Ga2NP (space group No. 156)
functional: PET-OMAD-S (machine-learned potential)
mean atomic volume: 15 Å^3/atom

312 MAX phase Ti3C2Sn
functional: PBEsol
mean atomic volume: 13 Å^3/atom

thenardite (Na2SO4) (space group Fddd), -1.5% biaxial strain in the (001) plane
functional: r2SCAN
mean atomic volume: 12 Å^3/atom
lab value: unstrained Na2SO4 (Fddd): volume 12.67 Å³/atom (diffraction)

Mg3NiP2O9 (space group C2/m)
functional: PBE+U
mean atomic volume: 11 Å^3/atom